Simulation summary

ZrMoSi6 (P4/mmm), on the lattice of ZrMoAl6 by BEEF-vdW -> total magnetic moment per atom 0.06 μB/atom
FrMnCl₃ (P6₃/mmc) by vdW-DF-cx+U+SOC (remark: not the ground state) -> total magnetic moment per atom 1.00 μB/atom
tetragonal perovskite SrRuO₃ (I4/mcm), +1% uniaxial strain along [001] by r2SCAN+SOC -> total magnetic moment per atom 0.40 μB/atom; vs experimental value: unstrained SrRuO3 (orthorhombic perovskite, Pnma): saturation moment per atom 0.32 μB (single crystal, magnetization)
CaMn2P2 (P-3m1), -0.75% uniaxial strain along [0001] by HISS -> total magnetic moment per atom 2.00 μB/atom
BaVNiP₂ (I4̄m2) by LDA -> total magnetic moment per atom 0.18 μB/atom
RhNiP (F4̄3m), on the lattice of CuNiP by rSCAN -> total magnetic moment per atom 0.00 μB/atom
RbNiAsF₆ (P3), on the lattice of RbNiSbF6 by PBEsol0 -> total magnetic moment per atom 0.22 μB/atom
MnTe (Cmc21) by PBEsol+SOC -> total magnetic moment per atom 0.00 μB/atom
Lu₂FeZnO₆ (R3̄) by mBEEF -> total magnetic moment per atom 0.20 μB/atom
PtNi₃O₆ (R3), +1% biaxial strain in the (0001) plane by r2SCAN+rVV10 -> total magnetic moment per atom 0.00 μB/atom
MnRh₂Al₃ (P4/mmm) by LDA -> total magnetic moment per atom 0.34 μB/atom
CoPd₅ (P6̄2m) by r2SCAN+rVV10 -> total magnetic moment per atom 0.65 μB/atom
MnCoZn4 (P4/mmm) by r²SCAN (remark: doubtful: the cell isn't fully relaxed) -> total magnetic moment per atom 0.90 μB/atom
PrScSi (I4/mmm) by PBEsol -> total magnetic moment per atom 0.94 μB/atom
Mn₃Pt (Pm3̄m) by r²SCAN -> total magnetic moment per atom 3.07 μB/atom
B2 NiMn, +1.5% uniaxial strain along [111] by r2SCAN-L -> total magnetic moment per atom 2.26 μB/atom